Calculated properties

Formula, Space group, System, Theory, Calculated lowest direct bandgap [eV], experiment
Rb2PtI6, "Fm-3m, #225", ε_biax = -3% in the (001) plane, r2SCAN, 0.366, unstrained Rb2PtI6 (Fm-3m): optical gap 1.33 eV (powder)
TiGeO4, "Pmn21, #31", -, LDA+U, 1.701, -
anatase (TiO2), -, ε_biax = +3% in the (001) plane, PBE, 2.287, "unstrained TiO2 (anatase, I41/amd): smallest direct gap 3.98 eV (experiment quoted from earlier work)"
Sr2Bi2O5, "P21/c, #14", -, HSE06@PBE, 3.176, -
InSbSeTe2, -, freestanding sheet, HSE06@PBE, 1.278, -
ordered W0.25Mo0.75Se2, "Pmm2, #25", [100] axis strained uniaxially by +0.75%, rev-vdW-DF2, 1.111, -
ordered Si0.5Ge0.5, "P21/m, #11", ε_biax = +2.4% in the (001) plane, GW (G0W0 from PBE), 0.831, -
ordered ZnS0.75Se0.25, "P3m1, #156", [0001] axis strained uniaxially by -1%, HSE06@PBE, 3.005, -